Simulation summary

| compound | symmetry | system | theory | remark | result | expt. |
|---|---|---|---|---|---|---|
| B2 TlBr | - | based on the r²SCAN-rVV10 crystal structure | RPA | - | cohesive energy 2.68 eV per atom | cohesive energy = 2.4 eV per atom |
| hexagonal Hf₅Sn₃ | #193 | - | vdW-DF3-opt2 | - | formation energy from the elements -0.40 eV per atom | - |
| tetragonal CsAuI₃ perovskite | #139 | - | vdW-DF3-opt2 | - | V/N 40.0 Å³ per atom | volume = 41.49 Å³/atom (297 K, diffraction) |
| hexagonal Ti₂Ga | #194 | - | optB86b-vdW | - | a-axis length 4.499 angstrom; c-axis length 5.410 angstrom | a = 4.514 Å (B8_2 (Ni2In type)) |
| NaB15 | Imma | - | revPBE | - | V/N 8.0 Å³ per atom | volume = 7.92 Å³/atom (diffraction) |
| zinc-blende GaP | F-43m | - | r²SCAN-L | - | formation energy from the elements -0.49 eV per atom | formation enthalpy = -102.5 kJ/mol (zincblende, 300 K) |
| trigonal RbAg₂SbS₄ | #154 | based on the r²SCAN-rVV10 crystal structure | HISS | - | calculated electronic band gap 2.24 eV | - |
| colquiriite-type LiSrAlF₆ | - | - | RPBE | - | K0 52 GPa | - |
| monoclinic Gd(NO₃)(OH)₂ | #4 | - | rVV10 | - | calculated smallest direct gap 3.29 eV | - |
| monoclinic KOH | #14 | - | LAK | - | formation energy from the elements -1.49 eV per atom | KOH (P21/m): formation enthalpy = -424.7 kJ/mol, or -1.467 eV/atom (298 K) |
| CdCl2-type NiCl2 | R-3m | - | PBE | in its own antiferromagnetic order | net spin moment 0.00 μ_B/atom | - |
| tetragonal La₂O₂Te | #139 | r²SCAN-relaxed geometry | G₀W₀@r²SCAN | - | calculated electronic band gap 3.35 eV | - |